{"compound": "TiNiIr", "space_group": "P6_3/mmc, No. 194", "method": "r2SCAN", "resistivity ρ at 300 K [μΩ-cm]": 25.0}
{"compound": "La2Ir2Cu", "space_group": "Immm, No. 71", "method": "r2SCAN", "resistivity ρ at 300 K [μΩ-cm]": 42.0}
{"compound": "NiGaSn", "space_group": "F-43m, No. 216", "method": "PBEsol + spin-orbit coupling", "resistivity ρ at 300 K [μΩ-cm]": 7.6}
{"compound": "Ta4C3", "space_group": "R3m, No. 160", "experiment": "TaC0.75 (alloy, γ, Fm-3m): resistivity 110.8 μΩ cm", "method": "r2SCAN", "resistivity ρ at 300 K [μΩ-cm]": 64.0}
{"compound": "Ni3B", "space_group": "Pnma", "experiment": "resistivity 21 μΩ cm (295 K)", "method": "r2SCAN", "resistivity ρ at 300 K [μΩ-cm]": 17.0}
{"compound": "Ti5Si3", "space_group": "P6_3/mcm, No. 193", "experiment": "resistivity 50 μΩ cm (D8_8)", "method": "r2SCAN", "resistivity ρ at 300 K [μΩ-cm]": 46.0}
{"compound": "SmPdZn", "space_group": "P-62m, No. 189", "method": "r2SCAN", "resistivity ρ at 300 K [μΩ-cm]": 54.0}